## rhombohedral CdGaSbTe in R3m, no. 160, (11-20) slab, 4.4 Å thick film
HSE12s results
calculated band-gap energy: 2.22 eV

## GaAl2In3P3Sb3 in Pmm2
HSEsol results
calculated band-gap energy: 0.57 eV

## orthorhombic Au3Cu in Pmmm, no. 47, (110) slab, 8.1 Å thick film
MS-PBEl results
calculated band-gap energy: 0.00 eV
expt.: bulk Au3Cu (ordered L1_2, Pm-3m): band gap 0 eV (metallic, no gap)

## Ni2BiSbAsP in P21
HSE06 hybrid DFT results
calculated band-gap energy: 0.00 eV

## rhombohedral RbLaSe2 in R-3m, no. 166, (11-20) slab, 13.2 Å thick film
r2SCAN+D3(BJ) results
calculated band-gap energy: 2.38 eV

## tetragonal NbSiSe in P4/nmm, no. 129, sheet, layer number N = 1
HSE06+D3(BJ) results
calculated band-gap energy: 0.00 eV

## tetragonal Ta3Mo2Fe in P4/mmm, no. 123, (110) slab, 8.9 Å thick film
HSE06 hybrid DFT results
calculated band-gap energy: 0.00 eV

## rhombohedral Sn2S3 in R-3, no. 148
AK13 results
calculated band-gap energy: 0.93 eV
expt.: Sn2S3 (Pnma): band gap 1.14 eV (powder, optical measurement)

## BaSrSi in Pnma, (100) surface, 16.8 Å film
DFT-LDA results
remark: doubtful: the gap is so narrow that the bands may be crossed or inverted
calculated band-gap energy: 0.12 eV

## orthorhombic Bi3SbS6 in Cmc21, no. 36
sX-LDA results
calculated band-gap energy: 1.56 eV

## tetragonal Cd2SeTe in I-42d, no. 122
WC results
calculated band-gap energy: 0.40 eV

## orthorhombic FrHPo in Amm2, no. 38
HSE06 hybrid DFT results
calculated band-gap energy: 0.00 eV

## orthorhombic HfRhAl in Pnma, no. 62, (100) slab, 12.6 Å thick film
GGA-PBEsol results
calculated band-gap energy: 0.00 eV

## Ba2Ag2Sn, (010) film, about 13 Å thick (on the ordered crystal's own axes), with Au for the outermost Ag
HSE12 results
calculated band-gap energy: 0.00 eV

## cubic Co6BSn2 in Fm-3m, no. 225
DFT-LDA results
calculated band-gap energy: 0.00 eV

## tetragonal Sc2PdSi2 in P4/mbm, no. 127, (100) slab, 6.3 Å thick film
r2SCAN meta-GGA results
calculated band-gap energy: 0.00 eV